{"compound": "delafossite copper aluminum oxide", "space_group": "R-3m", "method": "DFT-PBE", "formation enthalpy [eV/atom]": -2.04}
{"compound": "orthorhombic Au2V", "space_group": "Cmcm", "method": "vdW-DF3-opt2", "formation enthalpy [eV/atom]": -0.04}
{"compound": "orthorhombic Sn2SrSe4", "space_group": "Fdd2", "method": "rev-vdW-DF2", "remark": "it relaxed far from the starting structure", "formation enthalpy [eV/atom]": -0.85}
{"compound": "L12 SnPd3", "space_group": "Pm-3m", "method": "PET-MAD (a learned potential that was trained on r2SCAN), at its own relaxed structure and not DFT's", "formation enthalpy [eV/atom]": -0.50}
{"compound": "Rb2In2(Te4O10)(TeO3)2", "space_group": "P-1", "method": "DFT-PBE", "formation enthalpy [eV/atom]": -1.25}
{"compound": "orthorhombic ordered GaSn0.5Ge0.5S3", "space_group": "Fdd2", "method": "r2SCAN+rVV10, corrected for spin-orbit coupling", "formation enthalpy [eV/atom]": -0.59}
{"compound": "tetragonal cesium superoxide", "method": "DFT-HSE06", "formation enthalpy [eV/atom]": -0.84, "experiment": "formation enthalpy -68.3 kcal/mol (298 K)"}
{"compound": "CoP3", "space_group": "Im-3", "method": "BLYP", "formation enthalpy [eV/atom]": -0.38, "experiment": "formation enthalpy -65 kcal/mol, or -0.705 eV/atom (298 K)"}
{"compound": "trigonal magnesium antimonide", "method": "SCAN", "formation enthalpy [eV/atom]": -0.42, "experiment": "formation enthalpy -71.74 kcal/mol, or -0.6222 eV/atom (α, 298 K)"}
{"compound": "Ba4Ag3Ge20", "space_group": "Pm-3n", "method": "B3LYP", "formation enthalpy [eV/atom]": -0.24}
{"compound": "rhombohedral LaAlO3", "space_group": "R-3c", "method": "revPBE+D3", "formation enthalpy [eV/atom]": -3.32, "experiment": "formation enthalpy -1801.6 kJ/mol (perovskite, 298 K)"}
{"compound": "orthorhombic SnGaKSe4", "space_group": "I222", "method": "DFT-r2SCAN", "formation enthalpy [eV/atom]": -0.84}
{"compound": "rock-salt lanthanum monoselenide", "method": "r2SCAN+D3", "formation enthalpy [eV/atom]": -2.28, "experiment": "formation enthalpy -398.5 kJ/mol (298 K)"}
{"compound": "hexagonal phosphorus pentoxide", "space_group": "R3c", "method": "DFT-PBE", "formation enthalpy [eV/atom]": -1.93, "experiment": "formation enthalpy -713.2 kcal/mol (hexagonal (H form), 298 K)"}
{"compound": "cubic FeAl (iron monoaluminide)", "space_group": "Pm-3m", "method": "MS2", "formation enthalpy [eV/atom]": -0.26, "experiment": "formation enthalpy -50 kJ/mol (thermochemical measurement)"}
{"compound": "hexagonal Sn3Y5", "space_group": "P6_3/mcm", "method": "r2SCAN+D4", "formation enthalpy [eV/atom]": -0.88, "experiment": "formation enthalpy -582.4 kJ/mol, or -0.7545 eV/atom (calorimetry)"}